Cs2Mg2O7Si2 (space group P-31m, No. 162)
functional: PBEsol
static dielectric constant: 10.8

gold (Au)
functional: rSCAN
density of states within about 0.2 eV of the Fermi level: 0.270 states/eV per atom
mean Fermi velocity: 14.27 10⁵ m/s

PSc2Se (space group R3m, No. 160)
functional: r2SCAN
density of states within about 0.2 eV of the Fermi level: 0.515 states/eV per atom
mean Fermi velocity: 3.529 10⁵ m/s
Drude plasma energy (mean over directions): 3.187 eV
Drude plasma energy (in the basal plane): 3.804 eV
Drude plasma energy (along c): 1.238 eV
resistivity times mean free path, ρλ (mean over directions): 19.27 10⁻¹⁶ Ω m²

Ba-Pt-Cu compound BaPt3Cu2 (space group P6/mmm, No. 191)
functional: HSE06
remark: without LO-TO splitting
highest zone-center phonon frequency: 238 cm⁻¹

ordered Hf0.5Zr1.5Ag (space group P4mm, No. 99)
functional: vdW-DF-cx
density of states within about 0.2 eV of the Fermi level: 0.615 states/eV per atom

Ag-Cu compound Ag5Cu (space group Pmmm, No. 47)
functional: GAM
density of states within about 0.2 eV of the Fermi level: 0.291 states/eV per atom

MgCdIn4O8 (magnesium cadmium indium oxide) (space group F-43m, No. 216)
functional: r2SCAN
highest zone-centre vibration of the computed cell: 627.3 cm⁻¹
energy of mixing from CdIn2O4 and MgIn2O4 in the Fd-3m structure: 9.449 meV/atom

Cs2I2K2O (space group I4/mmm, No. 139)
functional: MS-B86bl
formation energy: -1.35 eV per atom

CsLiNaS4Ta (space group I-4, No. 82), at 2 GPa
functional: r2SCAN
change in volume: -6.771 %

Al2PSb (space group P3m1), +2% biaxial strain in the (0001) plane
functional: HSE06
calculated band gap: 0.79 eV

Ag3BiS4 (space group C2/m)
functional: r2SCAN
formation energy: -0.17 eV per atom

galena (PbS) (space group Fm-3m)
functional: HSEsol
calculated smallest direct gap: 0.702 eV
observed: smallest direct gap = 0.41 eV (rocksalt, 300 K)

Al3As2GaP2 (space group Amm2, No. 38)
functional: r2SCAN
lattice constant a: 3.939 Å
lattice constant b: 7.876 Å
lattice constant c: 11.14 Å
density: 3.484 g/cm³
mean distance to the nearest neighbour: 2.397 Å
shortest distance from Ga to its first shell of neighbours: 2.389 Å

Si (space group Ia-3), at 4 GPa
functional: GFN1-xTB (tight binding)
volume: 19.2 Å³ per atom
observed: Si (Ia-3) at ambient pressure: volume = 18.26 Å³/atom (diffraction)

O4PtTe (space group I-4, No. 82)
functional: PBEsol
bulk modulus: 36 GPa

ordered ZnS0.75Se0.25 (space group Pmm2, No. 25)
functional: PET-MAD-S 1.6 (machine-learned potential)
volume: 20.3 Å³ per atom

vacancy-ordered double perovskite Rb2SnCl6 (space group Fm-3m)
functional: RS-DDH
calculated band gap: 5.48 eV
observed: optical gap = 4.42 eV (powder, diffuse reflectance)

CuAlSeS (space group Pm)
functional: r2SCAN+D4
remark: doubtful
hole mass (harmonic mean over directions): 0.949 m_e

CaGe2PtSi (space group I4mm, No. 107), +1.2% biaxial strain in the (110) plane
functional: HISS
remark: without LO-TO splitting
highest zone-center phonon frequency: 365 cm⁻¹

KSeO4 (space group P-1)
functional: OFR2
formation energy: -0.95 eV per atom

ε1-tricopper germanide, +3% biaxial strain in the (010) plane, other dimensions held
functional: PET-OMAD-S (machine-learned potential)
remark: without LO-TO splitting
highest zone-center phonon frequency: 195 cm⁻¹

YWO4 (space group Cmmm)
functional: PBEsol
volume: 12.8 Å³ per atom

ScInW2O8 (scandium indium tungsten oxide) (space group P-3m1, No. 164), at 4 GPa
functional: PBEsol
lowest optical phonon at the zone centre (negative if imaginary): -50.32 cm⁻¹
mean electronic relative permittivity: 3.988
long-wavelength refractive index (mean over directions): 1.997
birefringence (extraordinary less ordinary index): -0.116

HfRuCu4 (space group F-43m)
functional: r2SCAN
density: 11.29 g/cm³
mean distance to the nearest neighbour: 2.535 Å
lattice constant a: 6.797 Å
mean distance from the Ru site to its 16 nearest neighbours: 2.849 Å

Ti3Se3S2Te (space group P1)
functional: MVS
density of states within about 0.2 eV of the Fermi level: 0.181 states/eV per atom

C4SiTiW2 (space group P3m1, No. 156)
functional: PBEsol
volume: 12.1 Å³ per atom

ScHfN (scandium hafnium nitride) (space group P-6m2, No. 187)
functional: HSE12s
remark: without LO-TO splitting
highest zone-center phonon frequency: 561 cm⁻¹

Ca2Co3Au (space group R-3m), -2% biaxial strain in the (10-10) plane
functional: r2SCAN
volume: 16.7 Å³ per atom

Hg2Zn2Se3Te (space group Pm)
functional: PET-OMAD-S (machine-learned potential)
bulk modulus: 52 GPa

MgHgS2 (space group Cm)
functional: r2SCAN
volume: 22.2 Å³ per atom

Hf-Pd-Ag-Zn compound HfPdAgZn (space group F-43m, No. 216)
functional: HSE06
bulk modulus: 135 GPa

AsRbTe2 (space group R3m, No. 160)
functional: DD-r2SCANH
calculated band gap: 1.13 eV